Calculated properties

BiMnS2Br (C2/m)
functional: r2SCAN and PBEsol+U
static dielectric constant κ: 30.2

magnesium pyrovanadate (C2/m, monoclinic)
functional: r2SCAN
static dielectric constant κ: 40.5
experimental value: Mg2V2O7 (P-1): static permittivity = 10.5 (polycrystal, microwave dielectric measurement)

Zn7P10 (Fdd2, orthorhombic)
functional: r2SCAN
static dielectric constant κ: 18.7

Bi3O4Br (Pnna, orthorhombic)
functional: r2SCAN
static dielectric constant κ: 23.1

HfSnO3 (R-3, rhombohedral)
functional: r2SCAN and r2SCAN+rVV10
static dielectric constant κ: 14.1

PtOF2 (Pca2_1, orthorhombic)
functional: r2SCAN and r2SCAN+rVV10
static dielectric constant κ: 7.0

Cs3LaI6 (P4_2/m, tetragonal)
functional: r2SCAN and r2SCAN+rVV10
static dielectric constant κ: 8.0

Ba2La2O5 (Pnma, orthorhombic)
functional: r2SCAN
static dielectric constant κ: 22.0

LiCuO (I4/mmm, tetragonal)
functional: r2SCAN
static dielectric constant κ: 7.9

barium titanate (P2_1/m, monoclinic)
functional: r2SCAN
static dielectric constant κ: 13.4
experimental value: BaTiO3 (P4mm): static permittivity = 1200 (298 K)

Dy2Se3 (Pnma)
functional: r2SCAN
static dielectric constant κ: 18.2

NaVSe2 (R-3m)
functional: r2SCAN+U and HSE06
static dielectric constant κ: 16.6

TmMoO4F (P2_1/c, monoclinic)
functional: r2SCAN
static dielectric constant κ: 10.0

lithium aluminum selenide (Pna2_1, orthorhombic)
functional: r2SCAN
static dielectric constant κ: 6.9

2H-silver aluminate
functional: r2SCAN
static dielectric constant κ: 10.0

YBiCu2O2Se2 (P4mm)
functional: r2SCAN
static dielectric constant κ: 39.9

calcium-ferrite-type CaCo2O4
functional: r2SCAN+U
static dielectric constant κ: 10.3

MgNi2TeO6 (P2_1/c, monoclinic)
functional: r2SCAN+U and HSE06
static dielectric constant κ: 16.3

BaSr2MoN4 (Pmn2_1, orthorhombic)
functional: r2SCAN
static dielectric constant κ: 11.9

SnGe2O4 (P4_2/mbc, tetragonal)
functional: r2SCAN
static dielectric constant κ: 12.9

lanthanum ytterbium oxide (Pnma, orthorhombic)
functional: r2SCAN and HSE06
static dielectric constant κ: 29.7
experimental value: static permittivity = 26 (ceramic, at 7 GHz)

BaSn(AsO4)2 (P-3, trigonal)
functional: r2SCAN
static dielectric constant κ: 11.5

CaCuP2O7 (P2_1/c, monoclinic)
functional: r2SCAN and HSE06
static dielectric constant κ: 7.7
experimental value: static permittivity = 7.33 (ceramic, at microwave frequency)

MgTiRhGa (F-43m, cubic)
functional: r2SCAN
static dielectric constant κ: 38.1

Ba2ZnF6 (Cmce)
functional: r2SCAN
static dielectric constant κ: 12.5

zircon-type samarium vanadate
functional: r2SCAN
static dielectric constant κ: 10.7
experimental value: static permittivity = 11.7 (polycrystal, 96% dense, microwave dielectric measurement)

Ba4OBr6 (P6_3mc, hexagonal)
functional: r2SCAN and r2SCAN+rVV10
static dielectric constant κ: 7.8

CsDySiS4 (P2_12_12_1, orthorhombic)
functional: r2SCAN and r2SCAN+rVV10
static dielectric constant κ: 8.9

Sr7CaIr2O12 (R32)
functional: PBEsol+U
static dielectric constant κ: 16.3

AgZn3InS5 (P1)
functional: r2SCAN
static dielectric constant κ: 8.9

MgZn3W4O16 (P2)
functional: r2SCAN
static dielectric constant κ: 16.7

TlIn3S5 (C2/m, monoclinic)
functional: r2SCAN
static dielectric constant κ: 24.4